Simulation summary

Within GGA-PBEsol, mu-Mo$_{6}$Co$_{7}$ is found to have a DOS near E$_{F}$ (about ±0.4 eV) of 1.173 states/eV per atom, a spin polarization near the Fermi level of -5.29 % and a largest on-site spin moment of 1.022 Bohr magnetons. orthorhombic Ni1 Pd1 in Cmcm (FM spin arrangement) was studied in GGA-PBEsol, where its total magnetic moment per atom equals 0.52 μB/atom. rhombohedral B3 Nb2 Ti2 in R$\bar{3}$m was studied in OFR2, where its enthalpy of formation equals -0.34 eV per atom. Within LDA, monoclinic Pt1 Se3 Te1 Zr1 in Pm (constrained to the HfZrSe$_{3}$Te lattice) is found to have a DOS near E$_{F}$ (about ±0.2 eV) of 0.247 states/eV per atom. Within OFR2, cubic B12 Y1 in Fm$\bar{3}$m is found to have an average volume per atom of 8.1 Å3/atom. In the lab, it shows a volume of 8.11 Å³/atom (diffraction). Within BLYP, orthorhombic As4 B1 Ga4 P1 in Imm2 (under biaxial strain of -1% in the (100) plane) is found to have an average volume per atom of 22.2 Å3/atom. Ti7Co in Im-3m was studied in r2SCAN+rVV10, where its theoretical band gap E$_{g}$ equals 0.00 eV. Within r2SCAN+D3(BJ), monoclinic S6 Sn1 V2 in C2/m ((010)-layered antiferromagnetic order) is found to have an average volume per atom of 19.7 Å3/atom. Within LDA, monoclinic C$_{3}$H$_{9}$ClSi in P2$_{1}$/m (remark: doubtful) is found to have a m$_{h}$* (harmonic average over directions) of 2.019 m₀. Within mTASK, monoclinic Hf1 Mg2 O4 in C2/m is found to have a strong-absorption onset (α = 10 μm⁻¹) of 7.559 eV, an optical reflectivity at a wavelength of 589 nm of 5.942 %, a real refractive index (589 nm) of 1.645, a k at 589 nm of 0.000, a real refractive index (193 nm) of 1.904 and a k at 193 nm of 0.001. Within HSE06, tetragonal Ga2 Hf1 Mg2 Rh2 Zr1 in P$\bar{4}$m2 (P$\bar{4}$m2 ordered phase, 33% dissimilar pairs) (remark: doubtful: it includes the strain energy of another functional's geometry) is found to have an E$_{rel}$ (reference: P$\bar{4}$m2 ordering, 100% unlike pairs) of 9.428 meV per atom. Within GGA-PBEsol, trigonal Ac1 Mn1 O6 Te1 in P$\bar{3}$1m (remark: not the ground state) is found to have a largest on-site spin moment of 2.795 Bohr magnetons and a relative energy vs. P312 ordering of 137.6 meV per atom.